Calculated properties

Within DFT (PBEsol), cubic Laves phase LaAl2 (Fd-3m) is found to have a Poisson's ratio ν_H in the Hill approximation of 0.224, a polycrystalline longitudinal elastic wave velocity v_l of 5.284 km s⁻¹, a polycrystalline transverse sound velocity of 3.153 km s⁻¹ and an elastic-constant Debye temperature T_D of 371.8 K. Experiment gives it a Debye temperature of 352 K (calorimetric, low-temperature heat capacity).
Within SevenNet-0 (machine-learned potential), TiPtGeSi (Pm) is found to have a V/N of 16 Å³/atom.
Within DFT (PBEsol), Mn₂Cu₅Ni₅ (Pmm2) (1/1 superlattice) (remark: not the ground state) is found to have a formation energy from the elements of 0.1 eV/atom.
Mo6MgCd (P-4m2) (2 + 2 superlattice) was studied in DFT (PBEsol), where its formation energy from the elements equals 0.3 eV/atom.
Y₄AgAuMg₂ (P4/mmm) (1/1 superlattice) was studied in DFT (r2SCAN), where its formation energy from the elements equals -0.3 eV/atom.
Within MVS, ordered Sn₀.₅Ge₀.₅Se₂ (P222₁) (2/2 superlattice) is found to have a median energy of optical excitations of 5.713 eV.
MgZr₂ (R3̄m) was studied in hybrid DFT (HSE06) (remark: doubtful: it includes the strain energy of another functional's geometry), where its formation energy from the elements equals 0.0 eV/atom.
wurtzite ZnS (P6₃mc) was studied in DFT (r2SCAN), where its V/N equals 20 Å³/atom. When it is measured, the volume is 19.81 Å³/atom (diffraction).